Calculated properties

InAl2N3 [Cmc21, no. 36], +0.75% strain applied along the [001] axis / DFT (r2SCAN) / lattice constant a: 3.224 Å / lattice constant b: 17.15 Å / lattice constant c: 5.191 Å / density: 4.879 g/cm³ / mean distance to the nearest neighbour: 1.929 Å / shortest distance from In to its first shell of neighbours: 2.118 Å
Li2CoMn3O8 [R3m, no. 160], (0001) biaxial strain, ε = -0.5% / DFT (PBEsol) / lattice constant a: 5.663 Å / lattice constant c: 14.15 Å / density: 4.633 g/cm³ / mean distance to the nearest neighbour: 1.882 Å / shortest distance from Co to its first shell of neighbours: 1.869 Å / longest distance from Co to its first shell of neighbours: 1.943 Å
LiH2N [I-4] / PBE+D3(BJ) / lattice constant a: 4.853 Å / lattice constant c: 10.10 Å / density: 1.282 g/cm³ / mean distance to the nearest neighbour: 1.284 Å / shortest distance from Li to another atom: 2.022 Å [measured: a = 5.032, c = 10.256 Å (α, tetragonal), density 1.178 g/cm³ (tetragonal)]
ordered W0.5Mo0.5Si2 [P4/mmm, no. 123], -1% strain applied along the [110] axis / DFT (PBEsol) / lattice constant a: 3.184 Å / lattice constant c: 7.835 Å / density: 8.201 g/cm³ / mean distance to the nearest neighbour: 2.585 Å / shortest distance from Si to its first shell of neighbours: 2.579 Å / longest distance from Si to its first shell of neighbours: 2.628 Å
BST 50/50 (BaSrTi2O6) [P4/mmm, no. 123], -0.8% strain applied along the [110] axis / DFT (PBEsol) / lattice constant a: 3.924 Å / lattice constant c: 7.885 Å / density: 5.698 g/cm³ / mean distance to the nearest neighbour: 2.115 Å / shortest distance from O to its first shell of neighbours: 1.932 Å / longest distance from O to its first shell of neighbours: 2.010 Å
anatase hafnium(IV) oxide, external pressure of 9 GPa / DFT (PBEsol) / lattice constant a: 3.936 Å / lattice constant c: 10.21 Å / density: 8.842 g/cm³ / mean distance to the nearest neighbour: 2.021 Å [measured: HfO2 (tetragonal, P42/nmc) at ambient pressure: density 10.01 g/cm³ (high-temperature phase)]
mercury monoxide (HgO) [P3221, no. 154], -0.75% strain applied along the [1-100] axis / PBE+D3(BJ) / lattice constant a: 3.630 Å / lattice constant c: 8.831 Å / density: 10.65 g/cm³ / mean transverse strain: 0.207 % [measured: unstrained HgO (trigonal, P3(1,2)21, P3121): density 11000 kg/m³; unstrained HgO (trigonal, P3121): a = 3.577, c = 8.681 Å]
diantimony tritelluride (Sb2Te3), 2D sheet / DFT (PBE) / lattice constant a: 4.314 Å / mean distance to the nearest neighbour: 3.053 Å / height between the outermost atoms: 7.406 Å / shortest distance from Sb to its first shell of neighbours: 3.018 Å / longest distance from Sb to its first shell of neighbours: 3.194 Å
AlN [F-43m], -1% biaxial strain in the (111) plane / DFT (PBEsol) / lattice constant a: 4.354 Å / density: 3.299 g/cm³ / mean distance to the nearest neighbour: 1.883 Å / shortest distance from N to its first shell of neighbours: 1.883 Å / longest distance from N to its first shell of neighbours: 1.892 Å / strain normal to the (111) plane: 0.372 % [measured: unstrained AlN (P63mc): density 3.3 g/cm³ (ceramic, AlN > 97%); unstrained AlN (zincblende, F-43m): a = 4.38 Å (metastable polytype)]
Ba2SrTi3O9 [Amm2, no. 38] / DFT (PBEsol) / lattice constant a: 3.943 Å / lattice constant b: 5.617 Å / lattice constant c: 16.87 Å / density: 5.776 g/cm³ / mean distance to the nearest neighbour: 2.075 Å
BaCl2 [P-62m], -3% uniaxial strain along [0001] / DFT (PBEsol) / lattice constant a: 8.091 Å / lattice constant c: 4.464 Å / density: 4.099 g/cm³ / mean distance to the nearest neighbour: 3.134 Å / shortest distance from Ba to its first shell of neighbours: 3.042 Å / longest distance from Ba to its first shell of neighbours: 3.313 Å [measured: unstrained BaCl2 (Pnma): density 3.9 g/cm³ (given as relative density); unstrained BaCl2 (hexagonal, P-62m): a = 8.113, c = 4.675 Å]
Ga2S2Se [P-3m1, no. 164], external pressure of 1.5 GPa / PBE+D3(BJ) / lattice constant a: 3.660 Å / lattice constant c: 9.426 Å / density: 4.292 g/cm³ / longest distance from Ga to its first shell of neighbours: 2.350 Å / change in volume: -3.547 %
SbNi2AlO6 [R3], -1% biaxial strain in the (0001) plane / DFT (PBE) / lattice constant a: 5.045 Å / lattice constant c: 13.79 Å / density: 5.936 g/cm³ / mean distance to the nearest neighbour: 1.962 Å / shortest distance from O to its first shell of neighbours: 1.894 Å / longest distance from O to its first shell of neighbours: 2.101 Å
cubic Ba2BiTaO6 / DFT (PBE) / lattice constant a: 8.674 Å / density: 7.741 g/cm³ / mean distance to the nearest neighbour: 2.247 Å
ordered Hf0.5Ti0.5O2 [Pmn21, no. 31], external pressure of 2 GPa / DFT (PBE) / lattice constant a: 3.111 Å / lattice constant b: 9.452 Å / lattice constant c: 4.719 Å / density: 6.947 g/cm³ / mean distance to the nearest neighbour: 1.998 Å / shortest distance from Ti to its first shell of neighbours: 1.944 Å [measured: Hf0.5Ti0.5O2 (Pbcn) at ambient pressure: density 7.21 g/cm³]
K3Sb2Cl9 [P321], -3% biaxial strain in the (0001) plane / DFT (r2SCAN) / lattice constant a: 7.295 Å / lattice constant c: 9.413 Å / density: 2.603 g/cm³ / mean distance to the nearest neighbour: 2.719 Å / shortest distance from K to its first shell of neighbours: 3.071 Å / longest distance from K to its first shell of neighbours: 3.482 Å
MgZnO2 [P3m1] / DFT (PBE) / lattice constant a: 3.298 Å / lattice constant c: 10.44 Å / density: 4.112 g/cm³ / mean distance to the nearest neighbour: 1.996 Å
Nb2WMoS8 [Cm, no. 8], -3% strain applied along the [001] axis / PBE+D3(BJ) / lattice constant a: 24.47 Å / lattice constant b: 3.256 Å / lattice constant c: 5.434 Å / density: 5.678 g/cm³ / mean distance to the nearest neighbour: 2.407 Å / shortest distance from S to its first shell of neighbours: 2.388 Å
SrCaHf2O6 [P4/mmm, no. 123], external pressure of 3 GPa / DFT (PBE) / lattice constant a: 5.793 Å / lattice constant c: 4.095 Å / density: 7.016 g/cm³ / mean distance to the nearest neighbour: 2.217 Å / shortest distance from Hf to its first shell of neighbours: 2.048 Å / longest distance from Hf to its first shell of neighbours: 2.048 Å
pyrochlore cadmium osmate / DFT (PBEsol) / lattice constant a: 10.19 Å / density: 9.014 g/cm³ / mean distance to the nearest neighbour: 2.006 Å / shortest distance from Cd to its first shell of neighbours: 2.206 Å / longest distance from Cd to its first shell of neighbours: 2.206 Å [measured: a = 10.165 Å (pyrochlore, single crystal, 295 K, single-crystal X-ray diffraction)]
ErGd4Re2C7 [Cmmm, no. 65] / PBE+U / lattice constant a: 7.973 Å / lattice constant b: 14.79 Å / lattice constant c: 3.460 Å
Ba2SiN2Cl2 [C2/m, no. 12], external pressure of 2 GPa / DFT (PBE) / lattice constant a: 11.00 Å / lattice constant b: 4.403 Å / lattice constant c: 7.475 Å / density: 3.770 g/cm³ / mean distance to the nearest neighbour: 2.349 Å
Al2B4N5P [Amm2, no. 38] / rev-vdW-DF2 / lattice constant a: 6.316 Å / lattice constant b: 2.642 Å / lattice constant c: 15.65 Å / density: 2.520 g/cm³ / mean distance to the nearest neighbour: 1.556 Å
GaAlP2 [P-4m2], at 3 GPa / DFT (r2SCAN) / lattice constant a: 3.826 Å / lattice constant c: 5.405 Å / density: 3.329 g/cm³ / mean distance to the nearest neighbour: 2.342 Å / shortest distance from P to its first shell of neighbours: 2.342 Å / longest distance from P to its first shell of neighbours: 2.342 Å
K4ZnP2 [C2221, no. 20], (001) biaxial strain, ε = +3% / DFT (r2SCAN) / lattice constant a: 5.874 Å / lattice constant b: 10.05 Å / lattice constant c: 15.54 Å / density: 2.055 g/cm³ / mean distance to the nearest neighbour: 2.877 Å / shortest distance from Zn to its first shell of neighbours: 2.194 Å
Li16TaNbP8O [R3, no. 146] / DFT (PBEsol) / lattice constant a: 7.012 Å / lattice constant c: 29.84 Å / density: 2.543 g/cm³ / mean distance to the nearest neighbour: 2.335 Å / shortest distance from Nb to its first shell of neighbours: 2.355 Å / longest distance from Nb to its first shell of neighbours: 2.365 Å
ordered Sc0.5Al0.5N [Cm, no. 8], (010) biaxial strain, ε = -1% / DFT (r2SCAN) / lattice constant a: 17.36 Å / lattice constant b: 3.345 Å / lattice constant c: 5.008 Å / density: 3.424 g/cm³ / mean distance to the nearest neighbour: 1.928 Å / shortest distance from Al to its first shell of neighbours: 1.846 Å
ScHf2V [Pmm2, no. 25] / DFT (PBE) / lattice constant a: 3.215 Å / lattice constant b: 4.784 Å / lattice constant c: 5.380 Å / density: 9.087 g/cm³ / mean distance to the nearest neighbour: 2.987 Å
VCrRh2B2 [P-62m, no. 189] / DFT (PBE) / lattice constant a: 8.817 Å / lattice constant c: 2.860 Å
Hf2SnO6 [I4/mmm], at 4 GPa / DFT (r2SCAN) / lattice constant a: 3.554 Å / lattice constant c: 15.08 Å / density: 9.967 g/cm³ / mean distance to the nearest neighbour: 2.175 Å / mean distance from the Sn site to its 8 nearest neighbours: 2.182 Å
Ba2TiSnO6 [P4/mmm, no. 123], (001) biaxial strain, ε = -1% / DFT (PBE) / lattice constant a: 5.745 Å / lattice constant c: 4.156 Å / density: 6.504 g/cm³ / mean distance to the nearest neighbour: 2.185 Å / shortest distance from Ba to its first shell of neighbours: 2.873 Å / longest distance from Ba to its first shell of neighbours: 2.906 Å
LiMnHf2F11 [Cm] / PBE+U / lattice constant a: 8.941 Å / lattice constant b: 6.805 Å / lattice constant c: 7.832 Å / β of the conventional cell: 116.5 °